Calculated properties

* Pb3HgTe4 (P-43m): DFT (LDA) volume 43 Å³/atom
* As4 Cd1 Mg1 Si2 (I-4): DFT (PBEsol) mean electron mass 0.12 m_e
* Bi1 O1 Sc3 (Pm-3m), fixed Sc3InO cell: DFT (PBEsol) density of states within about 0.2 eV of the Fermi level 1.082 states/eV per atom
* Ge1 O6 Sn2 Zn3 (P4mm), at p = 1 GPa: r2SCAN+rVV10 computed smallest direct gap 2.105 eV
* Sr2HfTiSe6 (P4mm): DFT (PBEsol) volume 26 Å³/atom
* Co3 Fe3 Pt2 (Fmmm), -1.5% biaxial strain parallel to (010): EAM (force field) energy relative to the unstrained cell 1.734 meV/atom, mean in-plane stress, positive in tension -1.720 GPa
* Cs2 F2 I4 Pb1 (I4/mmm): hybrid DFT (HSE06) (remark: doubtful: two programs disagree under PBEsol) computed band gap 1.3 eV
* I5 In4 Na1 (R-3m): DFT (PBEsol) (remark: doubtful) mean electronic relative permittivity 7.141, long-wavelength refractive index (mean over directions) 2.672
* As3 Be2 Ge1 P1 Sn1 (P1): DFT (PBEsol) volume 20 Å³/atom
* Sc2MnTiO6 (R3): PBEsol+DMFT largest lasting moment of a d shell in the paramagnet 4.787 μB, largest instantaneous moment of a d shell 4.810 μB
* Ga1 Mn2 Zn5 (Pbam): DFT (PBEsol) (remark: without LO-TO splitting) top optical phonon 245 cm-1
* Al1 C1 Fe2 Ni1 (P4/mmm): MS-PBEl net moment 0.4 μB/atom
* ZrRh6Al (P4/mmm), -2% biaxial strain in the (001) plane: DFT (r2SCAN) (remark: doubtful) energy relative to the unstrained cell 11.10 meV/atom
* C5H10N2Te2 (C2/c), at p = 2 GPa: rVV10 (remark: doubtful) mean electron mass 1.45 m_e
* CH7N7O4 (Pc), at p = 2 GPa: EV93 (remark: doubtful) mean electron mass 5.07 m_e
* La1 Lu1 Mg1 O4 (Aem2): MACE-MPA-0 (machine-learned potential) energy of formation -3.3 eV/atom
* Ba4 O9 Ta2 (P6_3/m), uniaxially strained by +1.2% along [1-100]: DFT (r2SCAN) (remark: without LO-TO splitting) top optical phonon 800 cm-1
* NiS2 (P63mc), -3.6% uniaxial strain along [11-20], other dimensions held: HISS density of states within about 0.2 eV of the Fermi level 0.148 states/eV per atom
* Ta2Ir5Co (Amm2): DFT (PBEsol) lattice constant a 4.395 Å, lattice constant b 5.480 Å, lattice constant c 9.462 Å, density 20.14 g/cm³, mean distance to the nearest neighbour 2.676 Å
* Ti2RuGe2 (P4/mbm): PET-OMat-S (machine-learned potential) volume 16 Å³/atom
* C6H14N4O4S2 (P-1), at p = 0.5 GPa: rVV10 volume 10 Å³/atom; vs expt.: C6H14N4O4S2 (P-1) at ambient pressure: volume 10.85 Å³/atom (300 K, diffraction)
* Co1 S1 Se1 (Pmn2_1), (110)-layered antiferromagnetic order: DFT (r2SCAN) density of states within about 0.4 eV of the Fermi level 0.517 states/eV per atom, largest spin moment on one atom 0.862 μB
* C20H12As4S4 (C2/c): r2SCAN+D3(BJ)-ATM volume 14 Å³/atom
* C1 Hf4 N3 (C2/c): DFT (r2SCAN) lattice constant a 11.14 Å, lattice constant b 6.427 Å, lattice constant c 5.560 Å, density 13.59 g/cm³, mean distance to the nearest neighbour 2.253 Å, β of the conventional cell 109.4 °
* As4 Ge1 S8 (F-43m), at p = 4.5 GPa: DFT (PBEsol) hole mass (harmonic mean over directions) 0.576 m_e, median energy of the optical transitions 3.542 eV
* GeAl2S4 (C2/m): DFT (r2SCAN) computed smallest direct gap 1.759 eV
* Br1 N3 O3 Ru1 (P6_3mc): HSE06+D3 volume 19 Å³/atom
* Mg4 S1 Se2 Te1 (I-42m): PET-MAD-S 1.6 (machine-learned potential) elastic constant C44 25.56 GPa, Poisson's ratio (Hill average) 0.333, longitudinal speed of sound in a polycrystal 4.690 km/s, transverse speed of sound in a polycrystal 2.348 km/s, elastic Debye temperature 261.2 K
* Ba1 Ca2 Cd1 Mg1 Zn2 (R3m): hybrid DFT (HSE06) (remark: without LO-TO splitting) top optical phonon 221 cm-1
* Ag3 S4 Tl1 Zr1 (P-43m), -0.5% biaxial strain parallel to (001): DFT (r2SCAN) volume 27 Å³/atom
* La3 Sb2 Te1 (P6_3/mmc): PET-MAD-S 1.6 (machine-learned potential) volume 35 Å³/atom
* Al1 Ba1 Cu1 Lu1 O5 (P4mm): DFT (PBEsol) energy of formation -2.7 eV/atom